First-principles data

compound, space group, case, method, remark, result, experiment
carbon, "Fd3̄m, cubic", "ruthenium substitutional (Ru_C), spin state with total moment 1 μB for defect charge +1 and 0 μB for defect charge 0", HSE06 hybrid DFT, -, configuration-coordinate difference ΔQ between the q = +1 and q = 0 equilibrium geometries 0.23 amu^½ Å; maximum atomic displacement between charge states +1 and 0 0.02 Å, -
gas-phase dissociative ionization e⁻ + Me2S2 → CH3SSCH2⁺ (rearranged) + H + 2 e⁻, -, parent molecule: dimethyl disulfide, B2GP-PLYP-D3(BJ)//ωB97X-D3(BJ), not checked against measurements, minimum energy thermochemically required for the reaction at 0 K 10.76 eV, -
(101)-oriented iridium monosilicide surface, "Pnma, orthorhombic", "outer planes as cut: Si/Ir2/Ir2/Si at depths of 0.0/0.2/1.9/2.1 Å, axes: 5.6 × 3.3 × 6.3 Å", optB88-vdW//rev-vdW-DF2, not checked against measurements, E_vac − E_F 5.1 eV, IrSi (Pnma): work function 5.08 eV (photoemission in UHV)
clean Ru(0001), -, "reaction MoCl5 → MoCl4* + Cl* (dissociative adsorption), surface cell area 1.01 nm²", rev-vdW-DF2//r2SCAN+rVV10, r2SCAN+rVV10 missed its lab check on barriers; its electronic state is in doubt; other bonds change too, "E_a,rev 0.71 eV", -
monoclinic HfO2, P21/c, "Mo on Hf's site, charge +1, spin 1/2, about C1 symmetry, nucleus: O with 1 Mo at 1.93 Å and 2 Hf at 2.13 to 2.21 Å, 1.93 Å from the atom with the most spin", DD-PBE0 on HSE06 geometries, -, a_iso(¹⁷O) 0.29 MHz; anisotropic ¹⁷O hyperfine coupling constant b (A∥ = a + 2b) -6.91 MHz; electric quadrupole interaction constant eQV_zz/h of O-17 -3.13 MHz; net spin within the atom's Voronoi cell 0.033 electrons, -
bromine–rhenium neutral-atom pair in isolation, -, "lowest state found, impact parameter b = 0, vs. E_cm", scalar-relativistic ωB97M-V, not checked against measurements, minimum interatomic separation R_min in a collision at 300 eV 0.924 Å; minimum interatomic separation R_min in a collision at 1000 eV 0.682 Å; minimum interatomic separation R_min in a collision at 3000 eV 0.505 Å, -
amorphous InZnO_x (In/Zn = 5/1), -, "In atom (with a share of the trapped electrons; neighbours O at 2.16, 2.19 and 2.25 Å; nearest metal In at 3.01 Å; 1.9 Å from the defect) at an O vacancy (charge 0; the missing O was bonded to 3 In; nearest metals In at 1.9 Å, In at 2.5 Å, In at 2.5 Å, In at 3.1 Å and In at 3.3 Å)", r2SCAN meta-GGA, not checked against measurements; a learned potential made the glass; it may ionize in a larger cell; with the core hole its sign may differ, "In 1s binding energy shift in the initial-state approximation, relative to the In mean in the pristine film 0.47 eV; initial-state chemical shift of the In 1s XPS binding energy from the same atom's defect-free value 0.42 eV", -
an N dangling bond (backed by three Ga) near the interface of Al2O3 on GaN(0001), -, "1.0 Å into the GaN from interface 2, the N face, (000-1), of GaN against Al2O3, total charge +1, reaction: among the atoms of N-H + H on an anion, a step that breaks N-H, O-H, Al-O, Al-O and Al-O and forms N-H, O-Al and O-H", HSE06 hybrid DFT, "one path at one site in one model; a more direct path may be much lower; more than one step, with one saddle converged; the reactants have a lower arrangement; not checked against measurements", forward reaction barrier 0.87 eV, -
Br-terminated Si(001)-(2×1) except at the reaction site, -, "reaction Si2H6(g) → Si2H5* + H* (dissociative adsorption) at the two atoms of one dimer (bare Si and bare Si), surface cell area 2.36 nm²", transition-state theory on r2SCAN+rVV10, this method missed its lab check on barriers, "common logarithm of the barrier-crossing frequency per free site, in s⁻¹, from the gas at 1 Torr and 400 °C 4.0; common logarithm of the barrier-crossing frequency per free site, in s⁻¹, from the gas at 1 Torr and 600 °C 3.4; common logarithm of the barrier-crossing frequency per free site, in s⁻¹, from the gas at 1 Torr and 800 °C 3.1; common logarithm of the barrier-crossing frequency per free site, in s⁻¹, from the gas at 1 Torr and 1000 °C 2.9; log10[k(400 °C)/s⁻¹], starting from the adsorbed state 11.1; log10[k(600 °C)/s⁻¹], starting from the adsorbed state 11.4", -
gaseous HCO, -, name: formyl radical, ωB97X-D3(BJ), -, harmonic vibrational frequency of mode 1 of 3 (ascending order) 1112 cm-1; harmonic vibrational frequency of mode 2 of 3 (ascending order) 1970 cm-1; harmonic vibrational frequency of mode 3 of 3 (ascending order) 2712 cm-1, -
gas-phase dissociative ionization e⁻ + Te(SiMe3)Cl → Te(SiMe3)⁺ + Cl + 2 e⁻, -, -, CCSD(T)//ωB97X-D3(BJ), not checked against measurements, minimum energy thermochemically required for the reaction at 0 K 10.50 eV, -
interstitial O in amorphous In-Zn oxide (In:Zn = 1:1), -, "at a site where it rests at charge 0 as a peroxide ion, with O bonded to Zn at 2.04 Å, In at 2.21 Å, Zn at 2.27 Å, and O bonded to Zn at 2.07 Å, In at 2.17 Å, Zn at 2.28 Å", HSE06 hybrid DFT, "a learned potential made the glass; not checked against measurements, and a related check on crystals missed; a single hole may be bound too weakly; one site in one model", effective Hubbard correlation energy U of the defect -0.38 eV, -
Ca-doped polar orthorhombic Hf₀.₅Zr₀.₅O₂ (Pca2₁) with Ca on 3.12% of cation sites and charge-compensating vacancies on 1.56% of O sites, -, "zero external stress, single Zr₁₆Hf₁₅CaO₆₃ SQS cell, concerted ferroelectric switching by O migration across the cation layers via Pbcm", DFT-LDA, the same calculation in r2SCAN+rVV10 missed its lab check; real films switch at far lower fields, "intrinsic coercive field from max. dE/dP along the path, forward switching 17.4 MV/cm; theoretical intrinsic coercivity from the steepest slope of the polarization-reversal path, backward 17.5 MV/cm", -
vacancy of Se in free-standing monolayer WSSe (Janus 2H), -, -, r2SCAN+rVV10, not checked against measurements, "E_form of the neutral state, Se-rich limit (μ_Se = bulk Se) 2.58 eV", -
a-SiO₂ with a free-OH surface coverage of 1.4 groups/nm², -, "etch step (*O)2SiF2 + HF(g) + HF(g) → (*O)SiF3 + *OH + HF(g) (HF breaking the Si-O back bond, with a second HF as the proton's relay; once the site has reacted with 1 HF), Si site with initial bond lengths Si-F 1.58, 1.58 Å and Si-O 1.59, 1.60 Å, breaking the 1.60 Å bond, 1.45 nm² cell", RPBE//r2SCAN+rVV10, "not checked against measurements; a lower adsorbed state, with the proton already passed, may exist; one patch of a glass that a learned potential made; one site of one small amorphous model; the surface is metastable, as it has a lower form", total binding energy of the two coadsorbed reactants relative to the free molecules and surface (negative if bound) -0.35 eV, -
Pd₅InSe, "P4/mmm, tetragonal", r2SCAN-optimized geometry, PBEsol + Boltzmann transport with a constant mean free path, the same calculation in r2SCAN missed its lab check, "Hall carrier concentration n_H at 295 K (from the magnitude of the mean R_H) 1.59 ×10²² cm⁻³; μ_Hall/ℓ (T = 295 K, MFP ℓ in nm) 2.18 cm2/V·s", -
gaseous Mn(EtCp)2, -, -, ωB97M-V//PBE0-D3(BJ), a ground state's spin is unsure, spin multiplicity of the ground state 2, -
(010) 180° domain wall in orthorhombic Pca21 ZrO₂, -, "with the tetragonal pattern reversed and the polar layers shifted by half a cell, at -3% biaxial strain across the polar axis", r2SCAN+rVV10, not checked against measurements, "polarization jump across the domain wall, O kept within its cation tetrahedron 128.5 μC/cm²; domain-wall expansion (wall-normal) 6 pm", -
low-density a-InGaZnO₄ (ρ = 4.75 g/cm³), -, "O atom (bonded to 2 In, 1 Ga and 1 Zn; 3.56 Å from the defect) at interstitial H (charge -1; as a hydroxyl; nearest metals Zn at 2.4 Å, In at 2.7 Å, In at 2.8 Å, Zn at 2.9 Å and In at 2.9 Å)", HSE06 on r2SCAN geometries, "such values missed their lab check; a learned potential made the glass; metals trap two of the electrons, and in HSE06 such forms are almost never as stable as charge +1; includes a lasting rearrangement of the glass", ¹⁷O C_Q 4.28 MHz, -
water-solvated [In(C₂H₆O₇P₂)(OH)(H₂O)₃] complex, -, "octahedral, singlet, ligand bound by 2 phosphoryl O, protonated at alcohol O and phosphoryl O ×2; ligand, in any protonation state: 1-hydroxyethane-1,1-diphosphonate", ωB97M-V/SMD//B3LYP-D4 with 12 explicit outer waters, -, intrinsic atomic orbital charge summed over the explicit outer waters 0.29 e, -
gaseous CrO2Br, -, name: bromodioxochromium, B2GP-PLYP-D3(BJ)//ωB97X-D3(BJ), not checked against measurements; spin-contaminated, electron affinity at the fixed neutral geometry 2.56 eV; adiabatic electron affinity EA_ad 3.03 eV, -
"borophosphosilicate glass (Si₂₈B₆P₄O₇₅, B:P:Si = 3:2:14)", -, one Ar atom, r2SCAN+rVV10, not checked against measurements; the glass is a bond-switching model, "insertion energy at the most favorable site (from the gas phase, negative when bound, median across 5 cells) -0.25 eV; zero-point-corrected solution energy at the lowest-energy site (gas-phase reference, negative when bound, median over 5 cells) -0.24 eV", -
an isolated pair of neutral Ag and Tl atoms, -, "lowest electronic state found, classical scattering by the repulsive part of the potential, Tl striking Ag at rest, by laboratory energy", scalar-relativistic r2SCAN, not checked against measurements, nuclear stopping power per unit atomic number density at 289 eV 760 eV Å²; nuclear stopping power per unit atomic number density at 868 eV 1490 eV Å²; nuclear stopping power per unit atomic number density at 2895 eV 2850 eV Å²; nuclear stopping power per unit atomic number density at 8684 eV 4810 eV Å², -
the aqueous cleavage of the Si-H bond of Si(SiH3)(NH2)(OH)-H (a cluster model of silicon with nitrogen) by HF, -, "3 further explicit waters, etchant at 1 mol/L, an alternative to the lowest path found, associative path", ωB97M-V/C-PCM//B3LYP-D4, this method missed its lab check, Gibbs free energy barrier at 25 °C (largest rise from the reactants or any preceding minimum) 106.7 kJ mol⁻¹, -
"gaseous Cu(C11H19O2)(C8H18Si2) (C11H19O2 has SMILES CC(C)CC(=O)C=C([O-])C(C)(C)C, C8H18Si2 has SMILES C[Si](C)(C)C#C[Si](C)(C)C)", -, "from the crystal with space group P21/c, 4 formula units per primitive cell", rev-vdW-DF2, -, molecular dipole moment 0.25 D; lowest harmonic wavenumber 10 cm-1; Cu-O bond length (avg.) 1.927 Å; Cu-C bond length (avg.) 1.958 Å, -
HZO, "Pc, monoclinic", "oxygen self-interstitial (Oᵢ), polar orthorhombic phase, Hf and Zr in alternate (001) planes, charge +1, spin 1/2, about C1 symmetry, nucleus: O with 2 Zr at 2.04 to 2.21 Å and 1 Hf at 2.14 Å, 2.45 Å from the atom with the most spin", PBEsol on HSE06 geometries, this charge is never the stable one, a_iso(¹⁷O) -3.19 MHz; anisotropic ¹⁷O hyperfine coupling constant b (A∥ = a + 2b) -9.55 MHz; electric quadrupole interaction constant eQV_zz/h of O-17 1.06 MHz; net spin within the atom's Voronoi cell 0.061 electrons, -
"reactant-side complex (gas-phase ligand exchange, SiH₃N(CH₃)₂ + AlI₃ → SiH₂IN(CH₃)₂ + AlHI₂)", -, total electron spin 0, ωB97X-D3(BJ), -, Al-H internuclear distance for the bond formed in going from reactants to products 3.19 Å; bond order (Mayer) of the Al–H bond formed on going from reactants to products 0.00, -
gaseous TaCl4(NSi2H6)⁻, -, "doublet, anion of: tetrachloro(disilylamido)tantalum", ωB97X-D3(BJ), -, largest chlorine–tantalum–nitrogen bond angle 120 °, -
amorphous In-Zn oxide (In:Zn = 1:3), -, "Zn atom (bonded to 4 O at 1.92 to 2.03 Å), defect-free, quenched sample 1", HSE06 on r2SCAN geometries, such values missed their lab check; a learned potential made the glass, ⁶⁷Zn quadrupole coupling constant (C_Q) -15.6 MHz, -
amorphous indium gallium zinc oxide with an atomic ratio of In:Ga:Zn = 3:1:1, -, "O atom (neighbours Ga at 1.85 Å (which has 4 O), In at 2.09 Å (6 O), In at 2.10 Å (6 O)), undefected host, quenched structure no. 1", r2SCAN ΔSCF, not checked against measurements; a learned potential made the glass, XPS chemical shift ΔE_b of the O 1s level relative to its mean in the defect-free film -0.34 eV, -
rutile germania, -, "missing germanium atom (v_Ge), charge -2, spin 1, about Ci symmetry, nucleus: O with 3 Ge at 1.88 to 1.93 Å, 2.48 Å from the atom with the most spin, mean of 2 alike", HSE06 hybrid DFT, -, a_iso(¹⁷O) -7.61 MHz; anisotropic ¹⁷O hyperfine coupling constant b (A∥ = a + 2b) -6.35 MHz; electric quadrupole interaction constant eQV_zz/h of O-17 7.12 MHz; nuclear quadrupole coupling asymmetry η 0.08; net spin within the atom's Voronoi cell 0.067 electrons; s-projected spin magnetization within the atom's PAW sphere 0.002 electrons, -
Si-N bond breaking by HF(aq) in SiCN modeled as a Si(CH₃)(OH)₂-NHSiH₃ cluster, -, "associative pathway, 3 additional explicit waters, etchant concentration 1 mol/L", ωB97M-V/C-PCM//B3LYP-D4, this method missed its lab check, "G_rel of the reactant complex (RC) at 25 °C, with the infinitely separated reactants set to zero 33.8 kJ mol⁻¹; free energy of the Si–F bond-forming transition state TS1 relative to the isolated reactants at 25 °C 57.6 kJ mol⁻¹; Gibbs free energy of the intermediate (adduct) relative to the separated reactants at 25 °C -1.7 kJ mol⁻¹; ΔG of TS2 vs. separated reactants (Si–N cleavage, 25 °C) 3.0 kJ mol⁻¹; relative Gibbs energy of the post-reaction complex (25 °C, separated reactants as zero) -36.8 kJ mol⁻¹", -